DFT results

DFT (LDA) run on full-Heusler AlRu2Ti finished: average volume per atom = 13.4 Å³ per atom
WC run on Mg4ZnCu3 (P4/mmm) finished: average DOS within approximately ±0.2 eV of the Fermi level = 0.270 states/eV per atom
rev-vdW-DF2 run on h-BN, -2.4% isotropic strain within the (0001) plane finished: average volume per atom = 8.5 Å³ per atom; vs experimental value: unstrained BN (P63/mmc): volume 9.04 Å³/atom (diffraction)
DFT (LDA) run on Mo5V3 (Im-3m) finished: frequency of the lowest Γ-point optical mode (negative values denote imaginary frequencies) = 186.7 1/cm